{"formula": "Hg4Sn23", "sg": "I-43m", "case": "temperature: 300", "xc": "Boltzmann equation in r2SCAN+rVV10", "mean relative phonon linewidth at 300 K (dispersion-corrected r2SCAN) [%]": 8.2}
{"formula": "Ba3LaIr", "sg": "P4/mmm", "xc": "r²SCAN", "second-highest principal plasma energy divided by the highest": 0.78, "solar-weighted absorptance of a planar surface [%]": 47, "daylight transmittance at a film thickness of 10 nm [%]": 39, "localised surface plasmon Q factor (−ε1/ε2) for 633 nm light": 0.29, "reflectance at 633 nm [%]": 53, "difference in reflectivity between polarization directions at a wavelength of 633 nm [points]": 2}
{"formula": "indium(III) sulfide", "sg": "P6_3mc", "xc": "r2SCAN+rVV10", "average volume per atom [Å3/atom]": 22.5, "observed": "In2S3 (R-3c): volume = 21.83 Å³/atom (diffraction)"}
{"formula": "ScWB4", "sg": "Pbam", "xc": "HSE06", "magnetic moment per atom [μ_B/atom]": 0.00}
{"formula": "Dy2Pd2Pb", "sg": "P4/mbm", "xc": "r²SCAN", "r2SCAN resistivity of a square wire of width 8 nm at 300 K [μΩ cm]": 24.6}
{"formula": "BaSO4", "sg": "Pnma", "xc": "r2SCAN+rVV10", "formation enthalpy [eV atom⁻¹]": -2.51, "observed": "formation enthalpy = -1464.4 kJ/mol, or -2.5296 eV/atom (298 K)"}
{"formula": "NaGa2(N3)N2", "sg": "Cmc2_1", "xc": "r2SCAN, on the structure from r2SCAN", "optical relative permittivity at the r²SCAN level": 3.79}
{"formula": "spinel LiV2O4", "xc": "r²SCAN", "magnetic moment per atom [μ_B/atom]": 0.43}
{"formula": "PaTa2B3O12", "sg": "I4_1/amd", "case": "(103) surface", "xc": "r²SCAN", "surface formation energy [J m⁻²]": 0.61}
{"formula": "PbSn2GeTe4", "sg": "Cm", "case": "(11-1) surface", "xc": "r2SCAN+rVV10", "surface formation energy [J m⁻²]": 0.38}
{"formula": "Ca3Mo2O7", "sg": "Cc", "xc": "r2SCAN+U", "phonon mean free path at 50% cumulative lattice thermal conductivity at 300 K (BTE, r2SCAN+U) [nm]": 41.5, "four-phonon contribution to the total scattering rate of heat-carrying phonons at 300 K (BTE, r2SCAN+U) [%]": 4.8}
{"formula": "TaMo", "sg": "Cmmm", "case": "(010) surface", "xc": "r²SCAN", "surface formation energy [J m⁻²]": 2.94}
{"formula": "Hf3Ti7O20", "sg": "P21/c", "case": "(201) surface", "xc": "r²SCAN", "surface formation energy [J m⁻²]": 1.09}
{"formula": "selenium(IV) oxide", "sg": "P4_12_12", "case": "(101) surface", "xc": "r2SCAN+rVV10", "ionisation energy [eV]": 7.37}
{"formula": "Ta3B2", "sg": "Cmmm", "xc": "r²SCAN", "magnetic moment per atom [μ_B/atom]": 0.00}
{"formula": "Si3P4", "sg": "C2/m", "xc": "HSE06", "formation enthalpy [eV atom⁻¹]": -0.11}
{"formula": "Sr2AlRhO6", "sg": "Fm-3m", "xc": "r²SCAN", "second-highest principal plasma energy divided by the highest": 1, "solar-weighted absorptance of a planar surface [%]": 72, "daylight transmittance at a film thickness of 200 nm [%]": 7, "localised surface plasmon Q factor (−ε1/ε2) for 555 nm light": 0.00, "reflectance at 555 nm [%]": 10}
{"formula": "ordered Ge0.5Si0.5O2", "sg": "Cmmm", "xc": "HSE06", "theoretical electronic band gap [eV]": 5.37}
{"formula": "LaPdO2", "sg": "P4/mmm", "xc": "r²SCAN", "average volume per atom [Å3/atom]": 14.3}
{"formula": "Ac3O4", "sg": "I-43d", "xc": "r2SCAN+rVV10", "average volume per atom [Å3/atom]": 17.0}
{"formula": "BaAg2SiTe4", "sg": "I-42m", "xc": "HSE06", "theoretical smallest direct gap [eV]": 0.61}
{"formula": "Ti3Re2Ge3", "sg": "P63/mcm", "xc": "PBEsol", "shear modulus [GPa]": 41, "Young's modulus [GPa]": 115}
{"formula": "Na4Tl4Al6Si6O24BrF", "sg": "P23", "case": "(211) surface", "xc": "r²SCAN", "surface formation energy [J m⁻²]": 0.99}
{"formula": "ScZr2N3", "sg": "P6_3mc", "xc": "r²SCAN", "average volume per atom [Å3/atom]": 11.8}